- γ′-Cu<sub>3</sub>Al(100), 8.5 Å thick film: GGA-PBE mean NN distance 2.578 angstrom, height difference between the highest and lowest nuclei in the film 6.489 angstrom, smallest interatomic separation 2.567 angstrom
- InGaS3 (space group Cm), (010) surface, 3.8 Å film: HSE06@PBE theoretical minimum vertical band gap 2.221 eV [expt.: bulk InGaS3 (P61): band gap = 2.73 eV (imaging spectroscopic ellipsometry)]
- B2 RuAl (space group Pm-3m), neutral Ru-on-Al antisite, 32-atom cell, Ru-rich: r²SCAN formation enthalpy 1.19 eV
- LaVN<sub>2</sub>F<sub>2</sub>(110) (space group Imma, #74), 10.7 Å thick film: GGA-PBE (remark: doubtful: it includes the strain energy of another functional's geometry) surface energy σ 0.50 J m-2
- In<sub>2</sub>GaAlN<sub>4</sub>(010) (space group Cm, #8), 5.0 Å thick film: BLYP conduction band minimum below the vacuum level 4.25 eV
- CuO(101) (space group P4<sub>2</sub>/mmc, #131), 7.7 Å thick film: r²SCAN E<sub>vac</sub> − E<sub>F</sub> 5.50 eV [expt.: CuO (C2/c): work function = 5.34 eV (photoemission)]
- β-Ga<sub>2</sub>O<sub>3</sub>(100), 17.9 Å thick film: GGA-PBE ionization energy 7.02 eV
- TaMoS<sub>4</sub> (space group P-6m2, #187), As<sub>S</sub> (next to 3 Mo), substitution level 1/36: LDA (remark: doubtful: it includes the strain energy of another functional's geometry) substitution energy E<sub>sub</sub> 2.03 eV